{"compound": "L10 CoPt", "space_group": "P4/mmm", "method": "vdW-DF", "electronic density of states near the Fermi level (within about 0.2 eV) [states/eV per atom]": 1.266, "average Fermi velocity [10⁵ m/s]": 3.458, "spin polarization near EF [%]": -69.15, "largest atomic spin magnetic moment [Bohr magnetons]": 1.920, "experiment": "ordered moment 1.7 μB (for Co, on a powder)"}
{"compound": "Pd4SiGe3", "space_group": "I4mm", "system": "-0.8% uniaxial strain along [100]", "method": "WC", "electronic density of states near the Fermi level (within about 0.2 eV) [states/eV per atom]": 0.263, "elastic strain energy [meV atom⁻¹]": 0.607, "axial stress under uniaxial loading (tensile positive) [GPa]": -1.624}
{"compound": "NbSb2", "space_group": "C2/m", "method": "r2SCAN", "remark": "doubtful", "electronic density of states near the Fermi level (within about 0.2 eV) [states/eV per atom]": 0.128}
{"compound": "IrNiSi2", "space_group": "Pmm2", "method": "optB88-vdW", "electronic density of states near the Fermi level (within about 0.2 eV) [states/eV per atom]": 0.281, "average Fermi velocity [10⁵ m/s]": 5.491}
{"compound": "NiIn₂SnO₆", "space_group": "P6̄m2, hexagonal", "system": "(0001) biaxial strain, ε = +2.4%", "method": "LDA+U", "remark": "doubtful: the k-mesh, or the interpolation on it, may be too coarse", "electronic density of states near the Fermi level (within about 0.2 eV) [states/eV per atom]": 0.116}
{"compound": "BaGa₂H₂", "space_group": "P3̄m1, trigonal", "system": "-1.5% [0001] uniaxial strain", "method": "r2SCAN", "electronic density of states near the Fermi level (within about 0.2 eV) [states/eV per atom]": 0.037, "elastic strain energy [meV atom⁻¹]": 0.795, "axial stress under uniaxial loading (tensile positive) [GPa]": -0.846}
{"compound": "TlGaSeTe", "space_group": "P-3m1", "method": "LDA (VWN)", "electronic density of states near the Fermi level (within about 0.2 eV) [states/eV per atom]": 0.142}
{"compound": "CsPb₄As₃", "space_group": "P4/mmm, tetragonal", "method": "LDA", "electronic density of states near the Fermi level (within about 0.2 eV) [states/eV per atom]": 0.290}
{"compound": "hexagonal FeTe", "space_group": "P63/mmc", "system": "+1% uniaxial strain along [0001]", "method": "LDA", "electronic density of states near the Fermi level (within about 0.2 eV) [states/eV per atom]": 1.015, "average Fermi velocity [10⁵ m/s]": 2.720, "spin polarization near EF [%]": -39.91, "largest atomic spin magnetic moment [Bohr magnetons]": 2.050, "experiment": "unstrained FeTe (P4/nmm): ordered moment 2.3 μB (for Fe, approximate)"}
{"compound": "hcp Ag", "space_group": "P6₃/mmc, hexagonal", "method": "SCC-DFTB (tight binding)", "electronic density of states near the Fermi level (within about 0.2 eV) [states/eV per atom]": 0.354, "average Fermi velocity [10⁵ m/s]": 11.11}
{"compound": "MnFePt₂", "space_group": "P4/mmm, tetragonal", "system": "lattice parameters set to MnFeNi₂ values", "method": "SCAN", "electronic density of states near the Fermi level (within about 0.2 eV) [states/eV per atom]": 0.607, "average Fermi velocity [10⁵ m/s]": 5.022, "spin polarization near EF [%]": 0.20, "largest atomic spin magnetic moment [Bohr magnetons]": 3.582}
{"compound": "SnGe₃", "space_group": "P3m1, trigonal", "system": "(112̄0) biaxial strain, ε = +1.5%", "method": "r2SCAN+D3(BJ)", "electronic density of states near the Fermi level (within about 0.2 eV) [states/eV per atom]": 0.050}
{"compound": "TiHfCN", "space_group": "R3m, rhombohedral", "method": "LDA", "electronic density of states near the Fermi level (within about 0.2 eV) [states/eV per atom]": 0.300, "average Fermi velocity [10⁵ m/s]": 6.602}
{"compound": "CuGaO₂", "space_group": "P6₃/mmc, hexagonal", "system": "lattice parameters set to CuInO₂ values", "method": "PBEsol", "remark": "doubtful", "electronic density of states near the Fermi level (within about 0.2 eV) [states/eV per atom]": 0.060}
{"compound": "Cs₄Ge₃S₃", "space_group": "Fmm2, orthorhombic", "method": "optB88-vdW", "remark": "doubtful", "electronic density of states near the Fermi level (within about 0.2 eV) [states/eV per atom]": 0.277}
{"compound": "GaTaSe₄", "space_group": "P2/m, monoclinic", "system": "+1.5% [001] uniaxial strain", "method": "rev-vdW-DF2", "electronic density of states near the Fermi level (within about 0.2 eV) [states/eV per atom]": 0.293, "elastic strain energy [meV atom⁻¹]": 1.297, "axial stress under uniaxial loading (tensile positive) [GPa]": 1.120}
{"compound": "EuAu₂Sn", "space_group": "Fm3̄m, cubic", "system": "(110) biaxial strain, ε = -2.4%", "method": "PBEsol", "remark": "doubtful", "electronic density of states near the Fermi level (within about 0.2 eV) [states/eV per atom]": 1.022, "spin polarization near EF [%]": 66.11}
{"compound": "rock-salt YSb", "method": "PBE", "electronic density of states near the Fermi level (within about 0.2 eV) [states/eV per atom]": 0.143, "Hill shear modulus [GPa]": 36.00, "Hill Young's modulus EH [GPa]": 90.22, "elastic tensor component C11 [GPa]": 147.2, "elastic tensor component C12 [GPa]": 17.73, "elastic tensor component C44 [GPa]": 23.78}
{"compound": "Mo", "space_group": "Im3̄m, cubic", "method": "LDA", "electronic density of states near the Fermi level (within about 0.2 eV) [states/eV per atom]": 0.620, "average Fermi velocity [10⁵ m/s]": 8.178}
{"compound": "LaGa2", "space_group": "P6/mmm", "method": "PBEsol+SOC", "electronic density of states near the Fermi level (within about 0.2 eV) [states/eV per atom]": 0.563, "average Fermi velocity [10⁵ m/s]": 4.488}
{"compound": "InGaSe₃", "space_group": "I4/mcm, tetragonal", "method": "PBEsol", "electronic density of states near the Fermi level (within about 0.2 eV) [states/eV per atom]": 0.554}
{"compound": "Mn2FeCo", "space_group": "Pmmm", "method": "PBE", "electronic density of states near the Fermi level (within about 0.2 eV) [states/eV per atom]": 1.258, "average Fermi velocity [10⁵ m/s]": 2.254, "spin polarization near EF [%]": 43.06, "largest atomic spin magnetic moment [Bohr magnetons]": 2.261}
{"compound": "TiMoGe", "space_group": "P-62m", "method": "PBE", "electronic density of states near the Fermi level (within about 0.2 eV) [states/eV per atom]": 0.868}
{"compound": "hcp Ru", "system": "pressure: 2 GPa", "method": "WC", "electronic density of states near the Fermi level (within about 0.2 eV) [states/eV per atom]": 0.775, "average Fermi velocity [10⁵ m/s]": 6.965}